Simulation summary

LDA run on wurtzite OZn finished: average volume per atom = 11 Å^3/atom [lab value: volume = 11.80 Å³/atom (diffraction)]
GGA-PBE run on theta-TaN (P-6m2), +1% biaxial strain in the (0001) plane finished: average volume per atom = 11 Å^3/atom [lab value: unstrained TaN (P-6m2): volume = 10.78 Å³/atom (diffraction)]
rigid-ion Morse (force field) run on cubic SrTiO3 (Pm-3m), +0.75% biaxial strain in the (001) plane finished: average volume per atom = 12 Å^3/atom [lab value: unstrained SrTiO3 (Pm-3m): volume = 11.91 Å³/atom (diffraction)]
r²SCAN run on orthorhombic In₂GaAlSb₄ (indium gallium aluminum antimonide) (Pmm2, #25) finished: average volume per atom = 32 Å^3/atom
PET-OMAD-S (machine-learned potential) run on hexagonal HfZr₃AlN₃ (hafnium zirconium aluminum nitride) (P6̄m2, #187) finished: average volume per atom = 14 Å^3/atom
rigid-ion Morse (force field) run on SnSi3O8 (R3m), at 2.5 GPa finished: average volume per atom = 19 Å^3/atom
GFN1-xTB (tight binding) run on hexagonal Ga₂AlAs₃ (gallium aluminum arsenide) (P6₃mc, #186) finished: average volume per atom = 23 Å^3/atom
GGA-PBE run on rhombohedral ScY₂AlO₆ (scandium yttrium aluminum oxide) (R3, #146) finished: average volume per atom = 12 Å^3/atom